Simulation summary

With AM05, we obtain for trigonal Li$_2$TeO$_3$ [P321] a theoretical electronic band gap of 2.75 eV.
With MACE-MPA-0 (machine-learned potential), we obtain for Heusler SnPd$_2$Lu (+1.5% shear strain between [001] and [110]) a lowest ω$_{opt}$(Γ) (< 0 if imaginary) of 71.80 cm^-1.
Calculations on orthorhombic PbCdGeO$_4$ [Pmc2$_1$] (on the lattice of CdSnGeO4) with PBEsol+U yield a DOS near E$_F$ (about ±0.4 eV) of 0.088 states/eV per atom.
Calculations on orthorhombic Ge$_2$CN$_4$ [Aea2] with RS-DDH yield a theoretical electronic band gap of 6.06 eV.
Calculations on monoclinic ordered Rb$_{0.5}$K$_{0.5}$TlBr$_{1.5}$Cl$_{0.5}$ [Pm] with PET-MAD-S 1.6 (machine-learned potential) yield an isotropic aggregate V$_S$ of 1.242 km s⁻¹ and a Debye temperature Θ$_D$ from the average sound velocity of 124.2 K.
Calculations on trigonal InGaNBi [P3m1] with r2SCAN+SOC yield a DOS near E$_F$ (about ±0.2 eV) of 0.232 states/eV per atom.
With DD-r2SCANH, we obtain for tetragonal AlZnBO$_4$ [I$\bar{4}$] (-1.6% biaxial strain in the (001) plane) a theoretical electronic band gap of 8.17 eV.
Calculations on tetragonal ordered Sc$_{0.2}$Al$_{0.8}$N [I$\bar{4}$m2] with MS-PBEl yield an effective mass of electrons of 0.48 mₑ.
With DFT-PBEsol, we obtain for trigonal InCaNaF$_6$ [P3] (remark: without LO-TO splitting) a maximum zone-center phonon frequency (no LO-TO splitting) of 424 cm^-1.
Calculations on tetragonal AgPdY$_2$ [P4/mmm] with rev-vdW-DF2 yield a lowest ω$_{opt}$(Γ) (< 0 if imaginary) of 83.49 cm^-1.
Calculations on tetragonal ZnRhMg [I4mm] with DFT-PBEsol yield a product of resistivity and electron mean free path, averaged over directions of 13.85 10⁻¹⁶ Ω m², an ab-plane ρ × λ of 15.71 10⁻¹⁶ Ω m², a ρ × λ parallel to the c axis of 11.20 10⁻¹⁶ Ω m², a Poisson's ratio (Voigt–Reuss–Hill average) of 0.268, a polycrystalline longitudinal elastic wave velocity v$_l$ of 4.870 km s⁻¹ and an isotropic aggregate V$_S$ of 2.744 km s⁻¹.
With r2SCAN+SOC, we obtain for tetragonal SnLa$_4$Se$_3$ [I4/mmm] (+0.8% uniaxial strain along [100]) a DOS near E$_F$ (about ±0.2 eV) of 0.441 states/eV per atom.
Calculations on Ga4As3Bi [P-43m] with PET-OMAD-S (machine-learned potential) yield an E$_{form}$ of -0.17 eV/atom.
Calculations on cubic PdCuV$_6$ [Pm$\bar{3}$] with DFT-PBEsol (remark: doubtful) yield a ρ(300 K) of 158.9 μΩ cm.
Calculations on O3-NaCoO2 [R-3m] (+2% biaxial strain in the (0001) plane) with DFT (LDA) yield a cell volume per atom of 9.1 A^3/atom.
With SevenNet-l3i5 (machine-learned potential), we obtain for trigonal ordered Zn$_{0.5}$Hg$_{0.5}$Te [P3m1] (-3% biaxial strain in the (11-20) plane) a lowest ω$_{opt}$(Γ) (< 0 if imaginary) of 15.10 cm^-1.
With DFT-r2SCAN, we obtain for tetragonal W$_2$ZrTa$_3$ [P4/mmm] (on the lattice of Ta3NbW2) a lowest ω$_{opt}$(Γ) (< 0 if imaginary) of 63.43 cm^-1.
With GW (G₀W₀@r2SCAN), we obtain for Pb2ZnI6 [P-31m] (on the lattice of Pb2CdI6) a theoretical electronic band gap of 3.61 eV.
Calculations on rhombohedral H$_4$GeNCl$_3$ [R3] with GW (G₀W₀@HSE06) yield a theoretical electronic band gap of 5.00 eV.
Calculations on tetragonal TiW [P4$_2$/mmc] with r2SCAN+SOC yield a theoretical electronic band gap of 0.00 eV.
With DFT (LDA), we obtain for cubic AlY$_3$N [Pm$\bar{3}$m] a DOS near E$_F$ (about ±0.2 eV) of 0.372 states/eV per atom, a Hill shear modulus of 74.75 GPa, an E$_{Hill}$ of 180.0 GPa, a stiffness matrix element C11 of 213.6 GPa, a stiffness matrix element C12 of 45.15 GPa and a stiffness matrix element C44 of 69.02 GPa.
With PET-MAD-S 1.6 (machine-learned potential), we obtain for orthorhombic TeO$_2$ [Fdd2] (+2% biaxial strain in the (001) plane) a cell volume per atom of 16.2 A^3/atom. When unstrained TeO2 (P41212) is measured, the volume is 14.66 Å³/atom (diffraction).
Calculations on marcasite-type RuAs$_2$ (+1% uniaxial strain along [001]) with DFT-PBEsol yield a lowest ω$_{opt}$(Γ) (< 0 if imaginary) of 128.6 cm^-1, a Tr(κ$_L$)/3 at 300 K of 35.39 W/m-K and an isotropic average of the lattice thermal conductivity tensor at 300 K in the absence of isotopic disorder of 37.84 W/m-K. When unstrained RuAs2 (Pnnm) is measured, the thermal conductivity is 16 W/(m K) (polycrystal, 295 K, laser flash).
With r2SCAN+D4, we obtain for tetragonal ZnCaSr [P4/nmm] a theoretical electronic band gap of 0.00 eV.